LaCoAl (C2/m); vdW-DF2; computed band gap: 0.00 eV
Mg2Ga2S2Se3 (P-3m1); rVV10; shear modulus (Hill average): 20.85 GPa; Young's modulus (Hill average): 53.25 GPa; elastic constant C11: 92.84 GPa; elastic constant C12: 33.86 GPa; elastic constant C13: 15.76 GPa
YB (Cmcm); HSE03; lowest optical phonon at the zone centre (negative if imaginary): 135.3 cm⁻¹
Ga2InAlN2As2 (Pm, no. 6), (001) plane strained biaxially by +1.5%; r2SCAN+SOC; energy relative to the unstrained cell: 5.076 meV/atom; mean in-plane stress, positive in tension: 3.103 GPa
NiCoY2B2N2 (P-4m2, no. 115); MACE-MPA-0 (machine-learned potential); lowest optical phonon at the zone centre (negative if imaginary): 132.1 cm⁻¹
BiZn4CsAs2 (P4/mmm, no. 123), uniaxially strained by -2% along [001]; GGA-PBEsol; volume: 24.2 Å³ per atom
In2Zr2Sc4ON (I4/mmm, no. 139); r²SCAN; lowest optical phonon at the zone centre (negative if imaginary): 89.79 cm⁻¹
cubic antiperovskite Sr3SiO (Pm-3m, no. 221); HISS+SOC; computed band gap: 0.42 eV [lab value: Sr3SiO (Pnma): optical gap 0.84 eV (from a Tauc plot for a direct gap, at room temperature, by diffuse reflectance, on a pressed powder)]
Cu3La4Ge (Pmm2, no. 25); GGA-PBEsol; longest distance from La to its first shell of neighbours: 3.159 Å
WPt5Al4 (P4/mmm); SevenNet-l3i5 (machine-learned potential) (remark: without LO-TO splitting); highest zone-center phonon frequency: 323 cm⁻¹
Sn2TlRbCl6 (R3, no. 146), constrained to the RbTlPb2Cl6 lattice; DD-RSH-CAM+SOC; computed band gap: 3.41 eV
Pd4Ag4AlGa (Cmmm); r²SCAN; volume: 15.5 Å³ per atom
GaIr2Zn (Fm-3m, no. 225); GGA-PBEsol; volume: 13.5 Å³ per atom
AlNi2AgO4 (I-42m, no. 121), (110) plane strained biaxially by +1.2%; GGA-PBEsol; largest spin moment on one atom: 1.488 μB; energy relative to the unstrained cell: 1.775 meV/atom; mean in-plane stress, positive in tension: 1.986 GPa
PbBaTe2 (R-3m, no. 166), constrained to the SrPbTe2 lattice; MS1; computed band gap: 1.85 eV
Ga3BNSb3 (Cm, no. 8); r2SCAN+SOC; computed band gap: 0.00 eV
Cs6OTe2 (P-3m1); r2SCAN+D3(BJ) (remark: without LO-TO splitting); highest zone-center phonon frequency: 224 cm⁻¹
LaY5Sc2O12 (P1); MACE-MPA-0 (machine-learned potential); shear modulus (Hill average): 59.70 GPa; Young's modulus (Hill average): 156.2 GPa; highest zone-centre vibration of the computed cell: 580.8 cm⁻¹; energy of mixing from Y3ScO6 and La3ScO6 in the R-3 structure: 6.435 meV/atom; Poisson's ratio (Hill average): 0.308; longitudinal speed of sound in a polycrystal: 6.667 km/s
CuPd2Mg (Fm-3m, no. 225); HSE03; computed band gap: 0.00 eV
NbVAu2 (P4/mmm), +0.75% biaxial strain in the (110) plane; HSE03; lowest optical phonon at the zone centre (negative if imaginary): 70.10 cm⁻¹
Al7AuLa2 (P-4m2, no. 115), constrained to the Sr2AuAl7 lattice; r²SCAN; mean distance to the nearest neighbour: 2.785 Å; mean distance from the La site to its 16 nearest neighbours: 3.472 Å
AlZnBaSi2 (I-4m2, no. 119); GGA-PBEsol; formation energy: -0.31 eV per atom
MoAs2 (P63/mmc); GGA-PBEsol; lowest optical phonon at the zone centre (negative if imaginary): 57.30 cm⁻¹
Au2Pt (C2/m, no. 12); EAM (force field); lowest optical phonon at the zone centre (negative if imaginary): 74.97 cm⁻¹
PdIrZr6 (I4/mmm, no. 139); MS-B86bl; formation energy: -0.43 eV per atom
Ir2Ti2Ca (I4/mmm, no. 139), pressure: 5 GPa; rMS-RPBEl; volume: 18.8 Å³ per atom
Ga3InN3As (P3m1, no. 156); WC (remark: doubtful: it includes the strain energy of another functional's geometry); formation energy: -0.11 eV per atom
Sn4P7N (R3); optB88-vdW; density of states within about 0.4 eV of the Fermi level: 0.262 states/eV per atom
scheelite-type BaMoO4 (I41/a), -1.5% biaxial strain in the (001) plane; AM05; computed band gap: 4.15 eV [lab value: unstrained BaMoO4 (scheelite, I41/a): optical gap 4.5 eV (powder, ball-milled 5 h at 500 rpm, crystallite size 24 nm, UV-Vis absorption)]
In8SnPb (C2/m); MGGAC; density of states within about 0.2 eV of the Fermi level: 0.444 states/eV per atom
AlB3P2As2 (Cmm2), on the lattice of AlB3P2Sb2; GGA-PBEsol (remark: without LO-TO splitting); highest zone-center phonon frequency: 594 cm⁻¹
Al4Ni5Si (P4/mmm, no. 123); SevenNet-0 (machine-learned potential); formation energy: -0.62 eV per atom